Computed values

| Compound | Space group | Case | Method | Remark | Result | expt. |
|---|---|---|---|---|---|---|
| ThNa₂Sb₂ | No. 164 | - | HISS+SOC | - | theoretical minimum direct band gap 1.610 eV | - |
| AuNCO | No. 63 | - | r²SCAN+D4 | - | static dielectric constant κ 7.2 | - |
| Ag₂PbSe₂ | No. 164 | - | HSE06 | - | formation energy from the elements -0.34 eV/atom | - |
| Au₁₀VTa | No. 44 | - | PBEsol+DMFT | not the ground state | theoretical VBM–CBM gap 0.00 eV | - |
| MoW3 | Immm | - | r²SCAN+SOC | - | volume per atom 15.9 Å³/atom | - |
| w-aluminum nitride | - | +1% [0001] uniaxial strain | r2SCAN | - | volume per atom 10.4 Å³/atom | unstrained AlN (P63mc): volume = 10.43 Å³/atom (diffraction) |
| Cu₃V | No. 225 | - | HSE06 | without LO-TO splitting | highest Γ-point phonon frequency 263 cm^-1 | - |
| ordered Ge₀.₈Si₀.₂ | No. 12 | - | HISS | - | theoretical minimum direct band gap 1.665 eV | Ge0.8Si0.2 (hexagonal (lonsdaleite, 2H) random alloy, P63/mmc): band gap = 0.57 eV (nanostructure, 4 K, photoluminescence) |
| TiMo5 | C2/m | - | r2SCAN | - | electron-phonon resistivity at 300 K 7.6 μΩ cm | - |
| alpha-quartz SiO2 | P3221 | - | PBEsol | without LO-TO splitting | highest Γ-point phonon frequency 1134 cm^-1 | highest zone-centre phonon = 1157 cm⁻¹ (1.5 K, infrared reflectivity fit) |
| LiInO2 | R-3m | - | HSE06 | - | theoretical minimum direct band gap 4.092 eV | - |
| ordered Cs₀.₅Rb₀.₅SrBi | No. 99 | - | vdW-DF3-opt1 | - | volume per atom 46.5 Å³/atom | - |